First-principles data

## cubic aluminum nitride [F-43m], +0.8% equibiaxial strain in (001)
GGA-PBEsol results
remark: without LO-TO splitting
ω$_{max}$(Γ): 648 cm^-1
experiment: AlN (F-43m): highest zone-centre phonon 646 cm⁻¹ (film, infrared spectroscopic ellipsometry)

## InYAl$_{4}$N$_{6}$ [P3m1]
PET-MAD-S 1.6 (machine-learned potential) results
remark: without LO-TO splitting
ω$_{max}$(Γ): 846 cm^-1

## NiGe [Pm-3m]
GGA-PBEsol results
mean atomic volume: 12.6 A^3/atom
experiment: NiGe (Pnma): volume 13.40 Å³/atom (diffraction)

## W3MoSe2Te6 [Pm], -4.5% biaxial strain in the (001) plane
r²SCAN+D3(BJ) results
distance from Te to its farthest first-shell neighbor: 2.765 Å
strain perpendicular to the (001) plane: 3.844 %

## Zn$_{3}$GeSe$_{4}$, ultrathin sheet
GGA-PBE results
remark: doubtful
electron work function: 4.95 eV

## AgBiO2 [R-3m]
PET-MAD-S 1.6 (machine-learned potential) results
mean atomic volume: 15.3 A^3/atom

## TiO2 [P42/nmc], at 4 GPa
GFN1-xTB (tight binding) results
remark: doubtful: it relaxed to a cell whose proportions differ from the given one's by over 8%
effective mass of electrons: 2.78 m0
experiment: TiO2 (anatase, I41/amd) at ambient pressure: electron mass 1 m_e (approximate)

## cubic tungsten(VI) oxide, +2% equibiaxial strain in (110)
GGA-PBEsol results
strain energy: 14.30 meV per atom
average in-plane stress (σ$_{xx}$ + σ$_{yy}$)/2 (tensile > 0): 8.341 GPa

## SnTi$_{2}$CGe$_{2}$ [P3m1]
DFT-LDA results
remark: doubtful: it includes the strain energy of another functional's geometry
formation energy per atom: 0.21 eV/atom

## RuCo [Pm]
GGA-PBEsol results
density of electronic states g(E) within roughly 0.2 eV on either side of the Fermi level: 1.343 states/eV per atom
spin polarisation of the electronic states near the Fermi level: -9.26 %
largest on-site spin moment: 1.436 μ_B

## WC-type zirconium monotelluride, -0.75% equibiaxial strain in (0001)
MACE-MPA-0 (machine-learned potential) results
strain energy: 1.276 meV per atom
average in-plane stress (σ$_{xx}$ + σ$_{yy}$)/2 (tensile > 0): -1.172 GPa

## CsS$_{2}$O$_{6}$ [Fd-3m]
r2SCAN meta-GGA results
calculated density: 4.910 g cm⁻³
⟨d$_{NN}$⟩: 1.873 Å
cell parameter a: 9.255 Å
S-site bond length averaged over the 6 nearest neighbours: 1.751 Å